formula & symmetry & case & theory & remark & result & experiment \\
\hline
tetragonal LaNbO$_{4}$ & I4$_{1}$/a & - & WC & - & volume 13.9 Å³/atom & LaNbO4 (C2/c): volume 13.85 Å³/atom (diffraction) \\
MgZnSe2 & R-3m & (10-10) surface, 5.5 Å film & r2SCAN+rVV10 & - & calculated E$_{gap}$ 1.29 eV & - \\
B2 LaHg & - & - & PBE & doubtful & N(E) within ~0.4 eV of E$_{F}$ 1.135 states/eV per atom & - \\
SnGeSe2 & - & sheet & r2SCAN+rVV10 & doubtful & CBM depth below vacuum 3.69 eV & - \\
Ga$_{2}$O$_{3}$ & - & thin film exposing the (100) face, thickness ≈ 12 Å, Al substituted for the outermost Ga & PBEsol & - & CBM depth below vacuum 4.23 eV & - \\
polar orthorhombic ZrO$_{2}$ & - & (100) slab, 13.3 Å slab & HSE06 & - & calculated minimum direct band gap 5.130 eV & bulk ZrO2 (monoclinic, P21/c): smallest direct gap 5.3 eV (electron energy loss spectroscopy) \\
In2Ga2S3Te & Cm & - & PBE+D3(BJ) & - & directional harmonic mean hole mass ⟨1/m$_{h}$*⟩⁻¹ 0.330 m_e & - \\
trigonal Mn$_{3}$Ni$_{6}$InGa$_{2}$ & P$\bar{3}$m1 & - & PBE & - & formation enthalpy -0.21 eV per atom & - \\
Cd2SSe & Pmn21 & - & PBEsol & - & formation enthalpy -0.60 eV per atom & - \\
MgB2 & Cmmm & - & PBE & - & unit cell dimension a 3.072 Å; cell length b 5.326 Å; c-axis length 3.522 Å; ρ$_{calc}$ 2.647 g/cm³; mean NN distance 2.015 Å; mean separation ⟨d⟩ between magnesium and its 12 closest neighbors 2.500 Å & MgB2 (AlB2 type, P6/mmm): density 2.55 g/cm³ (theoretical density) \\
stannite Cu$_{2}$ZnSnS$_{4}$ & - & neutral zinc on the tin site, supercell size: 32 atoms & PBE+D3(BJ) & doubtful: the moment doesn't fit the electron count, so bands are partly filled on this k-mesh & net spin magnetization integrated over the cell 0.735 Bohr magnetons; highest spin magnetic moment among all atomic sites 0.052 Bohr magnetons & - \\
cubic ordered Ba$_{0.5}$Sr$_{0.5}$TiO$_{3}$ & Fm$\bar{3}$m & - & LDA & - & maximum zone-centre phonon frequency ω$_{max}$ of the modelled cell 804.9 1/cm & - \\
orthorhombic TaW$_{2}$ & Fmmm & (001) slab, 20.3 Å slab & PBEsol & - & N(E) within ~0.2 eV of E$_{F}$ 0.539 states/eV per atom & - \\
trigonal ordered In$_{0.75}$Al$_{0.25}$P & P3m1 & (11$\bar{2}$0) slab, 10.2 Å slab & PBEsol & - & CBM depth below vacuum 3.92 eV & - \\
zinc-blende AlAs & - & - & PBE+D3 & doubtful: it includes the strain energy of another functional's geometry & formation enthalpy -0.48 eV per atom & formation enthalpy -116.3 kJ/mol (298.15 K) \\
tetragonal Li$_{3}$BN$_{2}$ & I4$_{1}$/amd & - & r²SCAN & - & calculated maximum gap around the Fermi energy 3.834 eV; calculated energy separation between the highest filled and lowest empty states 3.834 eV & - \\